Compound	Space group	Theory	Static dielectric constant	measured
K3MoCl6	P2_1/c	r2SCAN+U+rVV10 and HSE06	6.4	-
NiAs2O4	P4_2/mbc	r2SCAN+U and HSE06	8.1	-
scheelite-type DyNbO4	-	DFT-r2SCAN	18.6	DyNbO4 (C2/c): static permittivity 17.8 (ceramic, microwave frequency (GHz))
Na6MnS4	P6_3mc	r2SCAN and HSE06	7.9	-
BaCu2O2	I4_1/amd	DFT-r2SCAN	14.7	-
ScWN3	P21/m	DFT-r2SCAN	22.2	-
MnHf(SO4)3	R3c	r2SCAN+U and HSE06	7.0	-
RbBiSiS4	P2_1/c	r2SCAN and r2SCAN+rVV10	22.4	-
LiSrAl3N4	P-1	DFT-r2SCAN	13.5	-
Li2Mg2Si4O11	P-1	DFT-r2SCAN	8.6	-
CsTiI3	C2/c	r2SCAN+U+rVV10 and PBEsol+U	7.4	-
ordered BeGeAs0.5P1.5	C2	DFT-r2SCAN	11.1	-
monoclinic NiP2	C2/c	DFT-r2SCAN	24.0	-
Ag2GeTe3	Cmc21	r2SCAN and r2SCAN+rVV10	15.6	-
ZrI4	C2/c	r2SCAN and r2SCAN+rVV10	7.5	-
CaCN2	R-3m	DFT-r2SCAN	7.5	-
ilmenite NaBiO3	-	DFT-r2SCAN	9.6	-
Na6MnSe4	P6_3mc	r2SCAN+rVV10 and HSE06	8.1	-
GeO2	C2	DFT-r2SCAN	4.9	GeO2 (P42/mnm): static permittivity 14.5 (single crystal, in the basal plane, infrared reflectance)
Cu2SiSe3	Cmc2_1	DFT-r2SCAN	11.4	-
Al2CrF9	P-3m1	r2SCAN+U and HSE06	4.8	-
KAlMo2O8	P-3m1	DFT-r2SCAN	6.6	-
M′-SmTaO4	-	DFT-r2SCAN	15.1	-
Ca2GaGeN	P2_1/m	DFT-r2SCAN	21.9	-
Zr3SiO8	I-42m	DFT-r2SCAN	21.1	-
Zn2Mo3O8	P63mc	r2SCAN+U	13.4	-
Tl3VF6	R-3m	r2SCAN+U and HSE06	17.8	-
Rb3GaO3	C2/m	DFT-r2SCAN	8.9	-
Sc2O2Se	P6_3/mmc	DFT-r2SCAN	17.4	-
CaSnGeO5	C2/c	DFT-r2SCAN	13.3	-
Sr5(PO4)3Cl	P63/m	DFT-r2SCAN	9.5	-
Hg3S2F2	I2_13	DFT-r2SCAN	22.9	-